Within HSEsol, cubic InGe26Te27 in Fm-3m, #225 (treated as non-magnetic) is found to have a computed energy gap of 0.00 eV.

Within DFT-HSE06, monoclinic MoSi31 in Cm, #8 is found to have a computed energy gap of 1.16 eV.

tetragonal Hg4TeSe2S in I-42m, #121 was studied in r²SCAN+rVV10, where its computed energy gap equals 0.00 eV.

orthorhombic S8O in Pca21, #29 (start: r²SCAN) was studied in GW (G0W0 from r²SCAN), where its computed energy gap equals 3.92 eV.

monoclinic GaAgTeS in Cc, #9 was studied in DD-RSH-CAM with spin-orbit coupling, where its computed energy gap equals 1.89 eV.

In the lab, GaAlO3 (alloy, R-3c) shows a band gap of 6.45 eV (film, XPS energy-loss onset). monoclinic GaAlO3 in C2/m was studied in DD-r²SCANH with spin-orbit coupling, where its computed energy gap equals 6.83 eV.

Within DD-r²SCANH with spin-orbit coupling, triclinic VBi8Sb7O32 in P-1, #2 is found to have a computed energy gap of 3.46 eV.

GaAlN2 in Pna21 was studied in DD-r²SCANH with spin-orbit coupling, where its computed energy gap equals 5.20 eV.

As measured, V6O13 (phase not stated) has a band gap of 0.12 eV (100 K, insulating phase, approximate, angle-integrated photoemission gap, soft X-ray photoemission). Within DFT-HSE06, monoclinic V6O13 in C2, #5 is found to have a computed energy gap of 1.78 eV.

Within rev-vdW-DF2, orthorhombic Lu2Se2S in Fddd, #70 is found to have a computed energy gap of 1.14 eV.

Within HSE06 with spin-orbit coupling, tetragonal Sn2Ba3 in P43212, #96 is found to have a computed energy gap of 0.71 eV.

pyrochlore Ce2La2O7 (start: r²SCAN) was studied in GW (G0W0 from r²SCAN), where its computed energy gap equals 4.43 eV.

monoclinic CrCuP2Se6 in P21/c, #14 was studied in DFT-HSE06, where its computed energy gap equals 1.92 eV.

B33 PtHf in Cmcm, #63 was studied in DFT-r2SCAN, where its computed energy gap equals 0.00 eV.

Within DFT-HSE06, monoclinic PtZnNa2O4 in P2/m, #10 is found to have a computed energy gap of 2.68 eV.

monoclinic ordered Sc0.125Al0.875N in Cm, #8 was studied in GW (G0W0 from r²SCAN), where its computed energy gap equals 5.95 eV.

Within G0W0 with spin-orbit coupling, trigonal InGeO3 in P-31m, #162 is found to have a computed energy gap of 3.51 eV.

Within G0W0 with spin-orbit coupling, cubic ordered Mg0.75Zn0.25Te in P-43m, #215 is found to have a computed energy gap of 3.23 eV.

orthorhombic In2ZnAg2S5 in C2221, #20 was studied in DFT-HSE06, where its computed energy gap equals 1.73 eV.

Experimentally, Ga2S3 (Cc) has a band gap of 3.2 eV. hexagonal Ga2S3 in P61, #169 (start: r²SCAN) was studied in GW (G0W0 from r²SCAN), where its computed energy gap equals 3.37 eV.

Within DFT-HSE06, τ-ZrH2P2O8 is found to have a computed energy gap of 6.42 eV.

Within DFT-HSE06, triclinic BiAg16Y15Se32 in P1, #1 is found to have a computed energy gap of 2.11 eV.

orthorhombic Zr3N2 in Immm, #71 was studied in r²SCAN+rVV10, where its computed energy gap equals 0.00 eV.

Within DD-r²SCANH with spin-orbit coupling, rhombohedral In2MgSe2S2 in R-3m, #166 is found to have a computed energy gap of 2.63 eV.

Within DFT-HSE06, Cu2ZnO4 in I41/amd is found to have a computed energy gap of 2.27 eV.

Within HSEsol, CuTi16Sn3O40 in P1 is found to have a computed energy gap of 1.66 eV.

Within DFT-HSE06, monoclinic GdCl3 in C2/m, #12 is found to have a computed energy gap of 5.89 eV.

Within DFT-HSE06, hexagonal VTlCl3 in P63/mmc, #194 is found to have a computed energy gap of 3.48 eV.

monoclinic Zn3Ba2F10 in C2/m, #12 was studied in DD-r²SCANH with spin-orbit coupling, where its computed energy gap equals 10.12 eV.

Mg8V5O16 in P-1 was studied in DFT-r2SCAN, where its computed energy gap equals 0.47 eV.

Within r²SCAN+rVV10, orthorhombic BaB4S7 in Pmn21, #31 is found to have a computed energy gap of 3.06 eV.

tetragonal Rh4Sc5Ge10 in P4/mbm, #127 was studied in DFT-r2SCAN, where its computed energy gap equals 0.00 eV.